Simulation summary

With rVV10, we obtain for trigonal ZrSSe in P3m1 a volume of 24.5 Å³/atom.
With PBE+D3(BJ), we obtain for tetragonal Sn$_5$MgO$_6$ in P4mm (P = 2 GPa) a volume of 16.4 Å³/atom.
Calculations on cubic lithium orthomolybdate (Li$_2$MoO$_4$) in Fd$\bar{3}$m with PET-OMAD-S (machine-learned potential) yield a volume of 10.6 Å³/atom. Measurements on Li2MoO4 (R-3) find a volume of 13.49 Å³/atom (150 K, diffraction).
With PET-OMat-S (machine-learned potential), we obtain for orthorhombic In$_2$BSb$_3$ in Imm2 (remark: without LO-TO splitting) a highest zone-center phonon frequency of 511 cm-1.
With PBEsol, we obtain for In3GaO6 in R3 (-3% biaxial strain in the (0001) plane) a mean in-plane stress, positive in tension of -10.94 GPa.
Calculations on L11 CoPt in R-3m with PBEsol yield a volume of 13.1 Å³/atom. Measurements on CoPt (P4/mmm) find a volume of 13.34 Å³/atom (diffraction).
Calculations on tetragonal scandium orthoniobate (ScNbO$_4$) in P$\bar{4}$m2 (lattice fixed to that of AlNbO$_4$) with PBEsol yield a calculated smallest direct gap of 2.243 eV. In the lab, unstrained ScNbO4 (monoclinic wolframite-type, P2/c) shows a band gap of 4.8 eV (powder, UV-vis diffuse reflectance).
Calculations on orthorhombic MoTaN$_2$ in Pnnm with PBE yield a density of states within about 0.2 eV of the Fermi level of 0.461 states/eV per atom.
With PBEsol, we obtain for hexagonal Hf$_5$Ge$_3$ in P6$_3$/mcm a density of states within about 0.4 eV of the Fermi level of 0.491 states/eV per atom.
Calculations on monoclinic HfZrSe$_2$Te$_2$ in P2/m (+2.4% strain applied along the [001] axis) with r²SCAN+D3(BJ) yield a density of states within about 0.2 eV of the Fermi level of 0.084 states/eV per atom, an energy relative to the unstrained cell of 4.539 meV/atom and a uniaxial stress, positive in tension of 2.136 GPa.
Calculations on rhombohedral La$_5$YO$_9$ in R3 (+1.2% (0001) biaxial strain) with PBE (remark: doubtful) yield a hole mass (harmonic mean over directions) of 2.304 m_e.
With PBE0@PBE, we obtain for WMoSSe3 in P3m1 (+1.6% uniaxial strain along [11-20]) a calculated smallest direct gap of 2.377 eV.
With PBEsol, we obtain for orthorhombic tin antimonide (SnSb) in Pmna (-3% (001) biaxial strain) (remark: doubtful: the k-mesh, or the interpolation on it, may be too coarse) a density of states within about 0.2 eV of the Fermi level of 0.506 states/eV per atom.
Calculations on In2O3 in P-3m1 with PBE (remark: without LO-TO splitting) yield a highest zone-center phonon frequency of 486 cm-1. In experiments on In2O3 (cubic bixbyite, Ia-3), the highest zone-centre phonon is 628 cm⁻¹ (powder, 300 K, Raman scattering).
Calculations on monoclinic Pb$_2$Sn$_4$Se$_3$Te$_3$ in P2/m with PBEsol yield a lattice constant a of 7.533 Å, a lattice constant b of 4.365 Å, a lattice constant c of 10.72 Å, a density of 7.111 g/cm³, a mean distance to the nearest neighbour of 3.040 Å and a β of the conventional cell of 90.12 °.
With PBE+U, we obtain for MgGdAl2 in Pnma a net magnetic moment of 1.92 μB/atom.